Simulation summary

We ran HSE06 on As2Te2Se (P21/c) and found that its computed lowest direct bandgap is 1.19 eV. We ran HSE06 on Eu3Ta2O8 (I4_1/a, tetragonal) and found that its computed lowest direct bandgap is 1.76 eV. We ran HSE06 on MgZn4O5 (P3m1, trigonal) and found that its computed lowest direct bandgap is 2.72 eV. Experimentally, Zn0.8Mg0.2O (alloy, Fm-3m) has a smallest direct gap of 4.73 eV (film, abstract says band gap). We ran r2SCANh on CuGe2N3 (Cmc2_1, orthorhombic) and found that its computed lowest direct bandgap is 1.35 eV and its D_calc is 6.22 g/cm³.